Within DFT-LDA, In-site Al in L21 LuAu<sub>2</sub>In (12.5% Al-doped) is found to have a density of states within about 0.4 eV of the Fermi level of 0.367 states/eV per atom.
LaGe<sub>2</sub>TaO<sub>8</sub> (I-4m2) was studied in MACE-MPA-0 (machine-learned potential), where its volume equals 13.0 Å³/atom.
Within DFT (PBEsol), a neutral O vacancy (site 2 of 4) in Li<sub>3</sub>Ti<sub>8</sub>O<sub>16</sub> (P-4m2) (periodic cell with 27 atoms) is found to have a density of states within about 0.4 eV of the Fermi level of 0.388 states/eV per atom.
A neutral Te vacancy (site 4 of 4) in BiSbSeTe<sub>2</sub> (P1) (30-atom supercell, referenced to the pure elements) was studied in DFT (PBE) (remark: doubtful: it includes the strain energy of another functional's geometry), where its formation energy equals 1.33 eV.
Within DFT-LDA, the (11-20) surface of HgZnSeTe (R3m) (8.6 Å film) is found to have a calculated band gap of 0.85 eV.
Within DFT (PBE), the (010) surface of TaVO4 (Cmmm) (6.7 Å film) is found to have a mean distance to the nearest neighbour of 1.945 Å, a distance between the film's outermost nuclei of 6.156 Å and a shortest distance between two atoms of 1.898 Å.
an Al<sub>2</sub>PAs(11-20) slab (R3m) (3.9 Å thick) was studied in DFT (PBEsol), where its electron affinity equals 3.83 eV.
A neutral P vacancy (next to 6 Y) in Y<sub>3</sub>TlP<sub>4</sub> (Pm-3m) (32-atom supercell, referenced to the pure elements) was studied in DFT-LDA (remark: doubtful: it includes the strain energy of another functional's geometry), where its formation energy equals 3.37 eV.
Within hybrid DFT (HSE06), cubic BAs (F-43m) is found to have a calculated band gap of 1.92 eV. Experiment gives it a band gap of 1.82 eV (cubic (zinc blende), single crystal, 300 K, UV-visible absorption).
Within revPBE, a sheet of MoReS3Se (Pm) (1 layer) is found to have a calculated band gap of 0.00 eV.
In-site Ge in AgCuIn<sub>4</sub> (I422) (6.25% Ge-doped) was studied in DFT (r2SCAN), where its density of states within about 0.4 eV of the Fermi level equals 0.335 states/eV per atom.
Cs at a substitutional site in strontium (Im-3m) (3.12% Cs-doped) was studied in DFT (PBE) (remark: doubtful: the average over energy may be far from the value at the Fermi level itself, and can even change the other way), where its density of states within about 0.4 eV of the Fermi level equals 1.058 states/eV per atom.
Within r2SCAN0, TlInP<sub>2</sub> (R3m) is found to have a calculated band gap of 0.80 eV.
Within DFT (PBE), aluminum niobate (Pnc2) (remark: doubtful: it includes the strain energy of another functional's geometry) is found to have a formation energy of -2.76 eV/atom.
Sn<sub>2</sub>S<sub>3</sub>Se (P3m1) was studied in PBE0@PBE, where its calculated widest gap near the Fermi level equals 1.948 eV and its calculated gap between filled and empty levels equals 1.948 eV.
Within DFT (PBE), a neutral H interstitial in L12 Cu3Au (Pm-3m) (32-atom cell, Cu-rich) is found to have a formation energy of 0.37 eV.
Within PW91, a CdPb(11-20) slab (P-6m2) (8.5 Å thick) is found to have a work function of 3.42 eV.
a chalcopyrite silver indium sulfide(110) slab (I-42d) (4.1 Å thick) was studied in PBEsol+D3(BJ), where its calculated smallest direct gap equals 2.123 eV. Experimentally, bulk AgInS2 (I-42d) has a band gap of 1.87 eV (300 K).
Within DFT (PBEsol), an AuAg(11-20) slab (R-3m) (8.8 Å thick) is found to have a calculated band gap of 0.00 eV.
α-Ga2O3 (R-3c) was studied in DFT (PBEsol), where its static dielectric constant equals 15.0. When Ga2O3 (alpha, corundum, R-3c) is measured, the static permittivity is 12.14 (film, in the basal plane, 300 K, infrared ellipsometry with LST relation).
Within PET-OMAD-S+D3(BJ) (machine-learned potential), a two-dimensional (2D) nanosheet of ZrSnS<sub>2</sub>Se<sub>2</sub> (Pm) (number of layers: 1) is found to have a cleavage energy of 0.58 J/m2.
O-site N (site 1 of 9) in rhombohedral alite (tricalcium silicate) (site fraction 1/15) was studied in DFT (PBEsol), where its lattice constant a equals 7.095 Å, its lattice constant c equals 25.17 Å, its mean distance from the doped site to its nearest neighbour equals 1.727 Å and its change in volume per atom equals 0.559 %.
a delta1-molybdenum mononitride(11-20) slab (8.6 Å thick) was studied in PW91 (remark: doubtful: it includes the strain energy of another functional's geometry), where its surface energy equals 1.84 J/m2.
Within PET-MAD-S 1.6 (machine-learned potential), Al3InN4 (Pm-3m) is found to have a volume of 9.5 Å³/atom.
Bi<sub>2</sub>Sb<sub>4</sub>Te<sub>9</sub> (P-3m1) was studied in DFT-LDA (remark: doubtful: it includes the strain energy of another functional's geometry), where its formation energy equals -0.13 eV/atom.
a chalcopyrite cadmium silicon arsenide(110) slab (I-42d) (8.5 Å thick) was studied in DFT-LDA, where its ionization energy equals 5.19 eV.
Within MACE-MPA-0 (machine-learned potential), Cu<sub>2</sub>Ag<sub>2</sub>SO (Cmm2) (remark: doubtful: the cell and its end members may not have kept one structure) is found to have an energy of mixing from Ag4SO and Cu4SO in the P-43m structure of -13.60 meV/atom.
a TiMg(110) slab (Pm-3m) (14.1 Å thick) was studied in DFT (r2SCAN), where its surface energy equals 1.39 J/m2.
Within WC, a rock-salt barium sulfide(110) slab (13.3 Å thick) is found to have a calculated smallest direct gap of 1.850 eV. When bulk BaS (NaCl structure, Fm-3m) is measured, the smallest direct gap is 3.94 eV (2 K, at X).
a HZO(010) slab (Pc) (5.2 Å thick) was studied in rev-vdW-DF2 (remark: doubtful: it includes the strain energy of another functional's geometry), where its surface energy equals 1.41 J/m2.
an α-nickel(II) sulfide(11-20) slab (P6<sub>3</sub>/mmc) (6.8 Å thick) was studied in DFT (PBE), where its surface energy equals 0.38 J/m2.
Within DFT (PBE), Ge-site B (site 1 of 2) in SnZrGe<sub>2</sub>Si<sub>2</sub>N<sub>8</sub> (Pm) (site fraction 1/6) is found to have a substitution energy of 0.94 eV.